[GGA-PBEsol] cubic HgO₆Ra₂Se (Fm-3m, no. 225): enthalpy of formation = -1.53 eV atom⁻¹
[HSE] monoclinic Ir₄La₄NiPd (C2/m, no. 12): enthalpy of formation = -0.70 eV atom⁻¹
[MACE-MPA-0 (machine-learned potential)] Cd3Zn3SeOTe4 (Cm): enthalpy of formation = -0.51 eV atom⁻¹
[PET-OMat-S (machine-learned potential)] PbZn3Se2Te2 (R3m): enthalpy of formation = -0.46 eV atom⁻¹
[WC] tetragonal AuRuSi₂Sr₂ (P-4m2, no. 115) (remark: doubtful: it includes the strain energy of another functional's geometry): enthalpy of formation = -0.46 eV atom⁻¹
[r²SCAN+rVV10] hexagonal InPd (P6₃/mmc, no. 194): enthalpy of formation = -0.49 eV atom⁻¹ [measured: InPd (Pm-3m): formation enthalpy -122.8 kJ/mol, or -0.6364 eV/atom (powder, 320 K, liquid-tin solution calorimetry)]
[r²SCAN] tetragonal AgAuCa₆Sn₄ (I4/mmm, no. 139): enthalpy of formation = -0.65 eV atom⁻¹
[optPBE-vdW] monoclinic ordered CsBeBr₂.₅Cl₀.₅ (Cm, no. 8): enthalpy of formation = -1.74 eV atom⁻¹
[PET-MAD-S 1.6 (machine-learned potential)] Lu2In3Ga3N8 (P3m1): enthalpy of formation = -0.66 eV atom⁻¹
[PBEsol+D3(BJ)] CaAu2GaAl (I-4m2): enthalpy of formation = -0.60 eV atom⁻¹
[GGA-PBEsol] rhombohedral BeS₃SeZn₃ (R3m, no. 160): enthalpy of formation = -0.81 eV atom⁻¹
[SCAN] trigonal ordered In₀.₅Ga₀.₅As (P3m1, no. 156): enthalpy of formation = -0.31 eV atom⁻¹
[r²SCAN+D3(BJ)-ATM] tetragonal Ga₄GeO₄ (I-4, no. 82) (remark: doubtful: it includes the strain energy of another functional's geometry): enthalpy of formation = -1.35 eV atom⁻¹
[GGA-PBEsol] rhombohedral Cu₅Pd (R32, no. 155): enthalpy of formation = -0.04 eV atom⁻¹
[r²SCAN+SOC] SrPd2SiSb (I4mm): enthalpy of formation = -0.79 eV atom⁻¹
[r²SCAN] Zr2Nb2AlGa (Cmcm): enthalpy of formation = -0.43 eV atom⁻¹
[LDA] Cs2AlGaF8 (I4/mmm) (remark: doubtful: it includes the strain energy of another functional's geometry): enthalpy of formation = -3.34 eV atom⁻¹
[HSE] tetragonal ordered Zr₄Al₀.₅Ga₀.₅ (P4/m, no. 83): enthalpy of formation = -0.18 eV atom⁻¹
[HSE06+D3(BJ)] monoclinic GaInS₃ (P2₁/m, no. 11): enthalpy of formation = -0.82 eV atom⁻¹
[PET-OMAD-S+D3(BJ) (machine-learned potential)] trigonal I₆MgPb₂ (P-31m, no. 162): enthalpy of formation = -1.08 eV atom⁻¹
[SevenNet-l3i5 (machine-learned potential)] trigonal OsV₂ (P-3m1, no. 164): enthalpy of formation = -0.30 eV atom⁻¹
[SCAN] L12 Pt3In (Pm-3m): enthalpy of formation = -0.46 eV atom⁻¹
[r²SCAN] α-SnSe (Pnma) (remark: doubtful: it includes the strain energy of another functional's geometry): enthalpy of formation = -0.45 eV atom⁻¹ [measured: formation enthalpy -88.7 kJ/mol, or -0.46 eV/atom (298.15 K)]
[r²SCAN] AlB2-type scandium diboride: enthalpy of formation = -0.92 eV atom⁻¹ [measured: formation enthalpy -63.3 kcal/mol (298 K)]